{"formula": "rhombohedral Cd₅SSeTe₃", "sg": "R3m", "case": "R3m chemical order, 7% hetero-pairs", "xc": "DFT-PBEsol", "average volume per atom [Å³ per atom]": 31.0}
{"formula": "wurtzite MgTe", "sg": "P6₃mc", "case": "-3% [112̄0] uniaxial strain", "expt.": "unstrained MgTe (P63mc): volume = 32.42 Å³/atom (diffraction)", "xc": "DFT-r2SCAN", "average volume per atom [Å³ per atom]": 33.4}
{"formula": "monoclinic NiPt", "sg": "P2/m", "case": "+3% [001] uniaxial strain", "xc": "DFT-PBEsol", "average volume per atom [Å³ per atom]": 13.0}
{"formula": "HgSn3TeSe3", "sg": "Amm2", "xc": "DFT-PBEsol", "average volume per atom [Å³ per atom]": 26.6}
{"formula": "tetragonal La₃Ni₂S₆", "sg": "I4/mmm", "case": "under biaxial strain of -2.4% in the (001) plane", "xc": "PET-OMat-S (machine-learned potential)", "average volume per atom [Å³ per atom]": 21.1}
{"formula": "tetragonal Co₂CrGe", "sg": "P4/mmm", "case": "under biaxial strain of +1.6% in the (110) plane", "xc": "DFT-PBEsol", "average volume per atom [Å³ per atom]": 11.6}
{"formula": "trigonal CoCuNi", "sg": "P3m1", "xc": "MACE-MPA-0 (machine-learned potential)", "average volume per atom [Å³ per atom]": 11.3}
{"formula": "tetragonal Co₂GaNi", "sg": "P4/mmm", "xc": "PET-OMat-S (machine-learned potential)", "average volume per atom [Å³ per atom]": 11.6}
{"formula": "orthorhombic AlCu₂Rh", "sg": "Pmm2", "case": "under biaxial strain of -2% in the (001) plane", "xc": "DFT-r2SCAN", "average volume per atom [Å³ per atom]": 12.6}
{"formula": "orthorhombic FePTa", "sg": "Pnma", "xc": "PET-OMat-S (machine-learned potential)", "average volume per atom [Å³ per atom]": 12.7}
{"formula": "monoclinic Ba₂IrLaO₆", "sg": "C2/m", "case": "under biaxial strain of -1% in the (001) plane", "xc": "CHGNet 0.3.0 (machine-learned potential)", "average volume per atom [Å³ per atom]": 16.1}
{"formula": "SnZnSe2", "sg": "I-42d", "xc": "DFT-PBEsol", "average volume per atom [Å³ per atom]": 24.5}
{"formula": "HfCuSiAs", "sg": "P4/nmm", "xc": "DFT-PBEsol", "average volume per atom [Å³ per atom]": 15.5}
{"formula": "tetragonal F₂Xe", "sg": "I4/mmm", "case": "pressurized to 2 GPa", "xc": "MACE-MPA-0+D3(BJ) (machine-learned potential)", "average volume per atom [Å³ per atom]": 19.8}
{"formula": "cubic IrTi₂", "sg": "Fd3̄m", "case": "under biaxial strain of -1.2% in the (111) plane", "xc": "DFT-r2SCAN", "average volume per atom [Å³ per atom]": 16.3}
{"formula": "monoclinic As₂Sb₂Te₃", "sg": "Pm", "case": "pressurized to 1.5 GPa", "xc": "r²SCAN+D3(BJ)", "average volume per atom [Å³ per atom]": 27.8}
{"formula": "D019 Co₃W", "expt.": "volume = 11.69 Å³/atom (diffraction)", "xc": "DFT-HSE06", "remark": "doubtful", "average volume per atom [Å³ per atom]": 11.5}
{"formula": "cubic BaBr₆Si", "sg": "Fm3̄m", "xc": "PET-MAD-S 1.6 (machine-learned potential)", "average volume per atom [Å³ per atom]": 42.9}
{"formula": "cubic KLi₃O₁₂Ta₄", "sg": "Im3̄", "xc": "vdW-DF-cx", "average volume per atom [Å³ per atom]": 11.1}
{"formula": "cubic BaGeHgSr", "sg": "F4̄3m", "xc": "DFT-PBEsol", "average volume per atom [Å³ per atom]": 30.9}
{"formula": "monoclinic Rb₂Se₅Si₂", "sg": "C2/c", "case": "under biaxial strain of -1.2% in the (001) plane", "xc": "DFT-r2SCAN", "average volume per atom [Å³ per atom]": 32.4}
{"formula": "LaAsSb", "sg": "P4/nmm", "xc": "HSE12s+SOC", "average volume per atom [Å³ per atom]": 27.1}
{"formula": "trigonal BeSe₂TeZn₂", "sg": "P3m1", "case": "under biaxial strain of +2.25% in the (101̄0) plane", "xc": "PET-OMAD-S+D3(BJ) (machine-learned potential)", "average volume per atom [Å³ per atom]": 22.1}
{"formula": "HgZnSeTe", "sg": "Pmn21", "xc": "PET-OMAD-S (machine-learned potential)", "average volume per atom [Å³ per atom]": 27.9}